formula & symmetry & case & method & remark & result & measured \\
\hline
SnLa$_{2}$N$_{2}$Se$_{2}$ & I4/mmm & - & PBEsol & - & minimum optical phonon frequency ω$_{min}$ at the Γ point (imaginary modes negative) 68.63 cm⁻¹ & - \\
ZnCu$_{2}$GeSTe$_{3}$ & Aem2 & - & r2SCAN & - & atomic volume 24.9 A^3/atom & - \\
CoRhAu & P4/nmm & - & PBEsol & - & net magnetization 0.68 μB per atom & - \\
Pd$_{2}$Pt$_{5}$Cd & I4/mmm & +5.4% shear strain between [001] and [100] & PBEsol & - & calculated VBM–CBM gap 0.00 eV & - \\
L12 Pd$_{3}$Fe & - & at 7.5 GPa & LDA & - & atomic volume 13.2 A^3/atom & - \\
LuScMn4C4 & F222 & +1.2% biaxial strain in the (001) plane & PBEsol & - & DOS near E$_{F}$ (about ±0.2 eV) 0.761 states/eV per atom; total energy per atom referenced to zero strain 3.804 meV atom⁻¹; ⟨σ$_{∥}$⟩ (tension positive) 4.659 GPa & - \\
GaAu$_{3}$ & Immm & - & PBEsol & - & atomic volume 17.0 A^3/atom & - \\
AlNi$_{4}$U & F-43m & - & r2SCAN & - & ΔH$_{f}$ -0.31 eV per atom & - \\
M-TaYO$_{4}$ & - & - & PBEsol & - & total (electronic + ionic) dielectric constant 19.1 & - \\
MgCa$_{2}$S$_{3}$ & P-3m1 & - & MACE-MPA-0 (machine-learned potential) & - & isotropic shear modulus μ (Hill approximation) 39.29 GPa; Young's modulus (Voigt–Reuss–Hill average) 97.15 GPa; elastic constant C$_{11}$ 109.5 GPa; elastic constant C$_{12}$ 37.29 GPa; elastic constant C$_{13}$ 36.54 GPa; elastic constant C$_{33}$ 113.3 GPa & - \\
rock-salt KBr & Fm-3m & +1.5% uniaxial strain along [111] & r2SCAN & - & atomic volume 35.9 A^3/atom & unstrained KBr (Fm-3m): volume 35.69 Å³/atom (diffraction) \\
Au2TeS & Cmc21 & - & PBEsol & doubtful & atomic volume 23.4 A^3/atom & - \\
Sn$_{2}$In$_{4}$FeSc$_{2}$ & I4/mmm & - & PBEsol & - & calculated VBM–CBM gap 0.00 eV & - \\
Mo$_{8}$Nb$_{2}$Ta & C2/m & - & LDA & - & DOS near E$_{F}$ (about ±0.4 eV) 0.535 states/eV per atom & - \\
Ti$_{2}$ZrBa$_{3}$O$_{9}$ & P-3m1 & - & DD-RSH-CAM & - & calculated VBM–CBM gap 4.56 eV & - \\
In$_{3}$CuAg$_{2}$ & P3m1 & - & r2SCAN & - & DOS near E$_{F}$ (about ±0.2 eV) 0.315 states/eV per atom & - \\
Mn3Co2Pt3Ni4 & P2/m & +2.25% shear strain between [100] and [010] & LDA (VWN) & - & DOS near E$_{F}$ (about ±0.4 eV) 1.323 states/eV per atom; spin polarization around the Fermi energy 11.69 %; maximum atom-resolved spin moment 3.036 μB & - \\
Zr5Ge & P-62m & - & RPA@r2SCAN & - & ΔH$_{f}$ -0.17 eV per atom & - \\
Ga$_{3}$InTe$_{2}$Se$_{2}$ & Cm & -1% uniaxial strain along [010] & HSE06+D3 & - & calculated VBM–CBM gap 1.08 eV & - \\
BaLaO$_{2}$Br & I4mm & - & RS-DDH & - & calculated minimum vertical band gap 5.412 eV & - \\
ZnMg$_{3}$CsSbAs$_{2}$ & Pmm2 & - & TASK & - & electron effective mass 0.25 mₑ & - \\
C$_{8}$H$_{28}$F$_{6}$N$_{2}$O$_{4}$V$_{2}$ & P-1 & - & HSE06+D3(BJ) & - & calculated VBM–CBM gap 4.51 eV & - \\
AlPt$_{4}$Ti$_{5}$ & P4/mmm & - & BLYP & doubtful: it includes the strain energy of another functional's geometry & ΔH$_{f}$ -0.76 eV per atom & - \\
Ge$_{3}$O$_{4}$ & Pbam & - & PBEsol & - & bulk modulus B$_{0}$ 73 GPa & - \\